Simulation summary

WC+SOC predicts that Cd₂Pb in Fm3̄m has a DOS near E_F (about ±0.2 eV) of 0.299 states/eV per atom and an average band velocity magnitude at E_F of 8.755 10⁵ m/s. DFT (PBEsol) gives Ti₂Nb₂CoAl₇ in Imm2 a DOS near E_F (about ±0.4 eV) of 0.623 states/eV per atom, a spin polarization around the Fermi energy of -1.44 % and a maximum spin magnetic moment on a single atom of 0.565 Bohr magnetons. SevenNet-0 (machine-learned potential) gives Sb₄N₆Se in Pnnm (remark: without LO-TO splitting) a maximum zone-center phonon frequency (no LO-TO splitting) of 769 cm-1. HSE06 hybrid DFT gives Sc₂GeTe in P3m1 (ordered, space group P3m1, 38% unlike pairs) a DOS near E_F (about ±0.4 eV) of 0.241 states/eV per atom. r2SCAN meta-GGA gives KBiF6 in R-3 (remark: without LO-TO splitting) a maximum zone-center phonon frequency (no LO-TO splitting) of 550 cm-1. r2SCAN meta-GGA predicts that Cu₂NiSn in R3m (at 2.5 GPa) has a DOS near E_F (about ±0.2 eV) of 0.388 states/eV per atom. DFT (PBEsol) predicts that Li₅Al₂ in C2/c has a DOS near E_F (about ±0.4 eV) of 0.335 states/eV per atom. DFT (PBEsol) predicts that SrCa₃Rh₂Ag₂N₂ in Fmmm has an incompressibility of 79 GPa. HSE06 hybrid DFT predicts that tetragonal SrSnO₃ in I4/mcm (-3% (001) biaxial strain) has a m_e* of 0.31 m_0. DFT-LDA predicts that Co₃CuAl₂ in P3m1 (at 4.5 GPa) has a total magnetic moment per atom of 0.26 μB/atom. DFT (PBEsol) predicts that Ta₂Ru₃IrCo₂ in Pmm2 has an atomic volume of 13.5 Å³ per atom. r2SCAN meta-GGA predicts that KFeSe₂ in C2/c has an a of 7.344 angstrom, a unit cell dimension b of 11.77 angstrom, a c of 5.658 angstrom, a ρ_calc of 3.749 g/cc, a mean NN distance of 2.621 angstrom and a lattice angle β of the conventional cell of 113.6 °. BEEF-vdW gives La₄Ag₂MgGa in R3̄m a DOS near E_F (about ±0.2 eV) of 1.304 states/eV per atom. DFT (PBEsol) predicts that MgSnCl₆ in R3̄ has an E_form of -1.27 eV atom⁻¹. In the lab, CO2 (Pa-3) at ambient pressure shows a volume of 14.82 Å³/atom (150 K, diffraction). r²SCAN+D3(BJ)-ATM gives CO₂ in Pbcn (at 6 GPa) an atomic volume of 10.9 Å³ per atom. AM05 predicts that Cu₂CdGeSe₂Te₂ in Fmm2 (uniaxial strain ∥ [100]: -2.4%) has a DOS near E_F (about ±0.2 eV) of 0.062 states/eV per atom.